Calculated properties

MACE-MPA-0 (machine-learned potential) predicts that CoSn2 (cobalt distannide) (space group #140) has a volume of 19 Å³/atom. In the lab, it shows a volume of 18.42 Å³/atom (diffraction).